| Compound | Space group | System | Method | Result | lab value |
|---|---|---|---|---|---|
| AlB2-type B$_2$Zr | - | - | DFT (PBEsol) | N(E) within ~0.2 eV of E$_F$ 0.104 states/eV per atom; ħω_p (directional average) 4.458 eV; intraband plasma frequency ω$_p$ (E ∥ ab) 4.530 eV; bare c-axis plasma frequency ω$_p$,c 4.312 eV; direction-averaged ρλ 22.76 10⁻¹⁶ Ω m²; product of resistivity and electron mean free path in the ab plane 22.04 10⁻¹⁶ Ω m² | - |
| TaTi$_2$W | F$\bar{4}$3m, No. 216 | - | r2SCAN meta-GGA | N(E) within ~0.2 eV of E$_F$ 1.030 states/eV per atom; avg. Fermi velocity v$_F$ 4.435 10⁵ m/s; DOS spin polarization near E$_F$ 23.68 %; largest single-site spin moment (m$_{max}$) 0.975 μ_B | - |
| Be | P63/mmc | +0.75% biaxial strain in the (10-10) plane | r2SCAN meta-GGA | N(E) within ~0.2 eV of E$_F$ 0.057 states/eV per atom; ħω_p (directional average) 5.805 eV; direction-averaged ρλ 19.71 10⁻¹⁶ Ω m²; elastic strain energy 0.924 meV per atom; mean in-plane stress σ$_∥$ (positive = tensile) 2.493 GPa | - |
| BeCuS$_2$ | P$\bar{4}$m2, No. 115 | - | r2SCAN meta-GGA | N(E) within ~0.2 eV of E$_F$ 0.559 states/eV per atom; avg. Fermi velocity v$_F$ 2.966 10⁵ m/s | - |
| L12 Al$_3$Sc | - | +2.4% (111) biaxial strain | WC | N(E) within ~0.2 eV of E$_F$ 0.348 states/eV per atom; avg. Fermi velocity v$_F$ 6.676 10⁵ m/s | - |
| GeHf$_2$ | I4/mcm, No. 140 | +1.5% (001) biaxial strain | DFT (PBEsol) | N(E) within ~0.2 eV of E$_F$ 0.398 states/eV per atom; ħω_p (directional average) 3.656 eV; intraband plasma frequency ω$_p$ (E ∥ ab) 2.716 eV; bare c-axis plasma frequency ω$_p$,c 5.036 eV; direction-averaged ρλ 18.59 10⁻¹⁶ Ω m²; product of resistivity and electron mean free path in the ab plane 30.86 10⁻¹⁶ Ω m² | - |
| ordered Hf$_{0.5}$Zr$_{0.5}$TiN | Amm2, No. 38 | - | r2SCAN meta-GGA | N(E) within ~0.2 eV of E$_F$ 0.447 states/eV per atom; ħω_p (directional average) 3.690 eV; direction-averaged ρλ 14.83 10⁻¹⁶ Ω m² | - |
| Au | Fm-3m | +1% biaxial strain in the (001) plane | PW91 | N(E) within ~0.2 eV of E$_F$ 0.292 states/eV per atom; avg. Fermi velocity v$_F$ 13.33 10⁵ m/s; ħω_p (directional average) 8.695 eV; intraband plasma frequency ω$_p$ (E ∥ ab) 8.700 eV; bare c-axis plasma frequency ω$_p$,c 8.687 eV; direction-averaged ρλ 8.752 10⁻¹⁶ Ω m² | unstrained Au (Fm-3m): plasma energy 8.6 eV (Drude fit to optical data), plasma energy 9 eV (approximate, Drude plasma energy), plasma energy 9 eV (Drude, interband term separate) |
| B2 AgSc | - | uniaxial strain ε = +3% along [001] | DFT (PBE) | N(E) within ~0.2 eV of E$_F$ 0.884 states/eV per atom; avg. Fermi velocity v$_F$ 4.195 10⁵ m/s; ħω_p (directional average) 4.841 eV; intraband plasma frequency ω$_p$ (E ∥ ab) 4.777 eV; bare c-axis plasma frequency ω$_p$,c 4.966 eV; direction-averaged ρλ 10.46 10⁻¹⁶ Ω m² | - |
| TiNbMoRh | F-43m | - | DFT (PBE) | N(E) within ~0.2 eV of E$_F$ 0.509 states/eV per atom; avg. Fermi velocity v$_F$ 3.368 10⁵ m/s | - |
| LaN2 | Fm-3m | - | rSCAN | N(E) within ~0.2 eV of E$_F$ 1.386 states/eV per atom; avg. Fermi velocity v$_F$ 3.113 10⁵ m/s | - |
| NbP | P$\bar{6}$m2, No. 187 | - | DFT (PBEsol) | N(E) within ~0.2 eV of E$_F$ 0.253 states/eV per atom; avg. Fermi velocity v$_F$ 3.195 10⁵ m/s; ħω_p (directional average) 2.274 eV; intraband plasma frequency ω$_p$ (E ∥ ab) 1.999 eV; bare c-axis plasma frequency ω$_p$,c 2.742 eV; direction-averaged ρλ 38.99 10⁻¹⁶ Ω m² | - |
| NiRu | R$\bar{3}$m, No. 166 | in the NiCu lattice | DFT (PBEsol) | N(E) within ~0.2 eV of E$_F$ 1.109 states/eV per atom; avg. Fermi velocity v$_F$ 4.153 10⁵ m/s; largest single-site spin moment (m$_{max}$) 0.000 μ_B; ħω_p (directional average) 8.358 eV; intraband plasma frequency ω$_p$ (E ∥ ab) 8.850 eV; bare c-axis plasma frequency ω$_p$,c 7.274 eV | - |
| CoTa$_2$ | I4/mcm, No. 140 | - | DFT (PBE) | N(E) within ~0.2 eV of E$_F$ 0.876 states/eV per atom | - |
| L12 In$_3$Y | - | ε$_{biax}$ = -4.5% in the (001) plane, all other strains zero | r2SCAN meta-GGA | N(E) within ~0.2 eV of E$_F$ 0.425 states/eV per atom; ħω_p (directional average) 6.500 eV; intraband plasma frequency ω$_p$ (E ∥ ab) 6.660 eV; bare c-axis plasma frequency ω$_p$,c 6.166 eV; direction-averaged ρλ 11.61 10⁻¹⁶ Ω m²; product of resistivity and electron mean free path in the ab plane 11.08 10⁻¹⁶ Ω m² | - |
| bcc Ta | - | - | AM05 | N(E) within ~0.2 eV of E$_F$ 1.295 states/eV per atom; avg. Fermi velocity v$_F$ 6.145 10⁵ m/s; ħω_p (directional average) 9.103 eV; direction-averaged ρλ 4.133 10⁻¹⁶ Ω m² | plasma energy 7.2 eV (295 K, Drude fit) |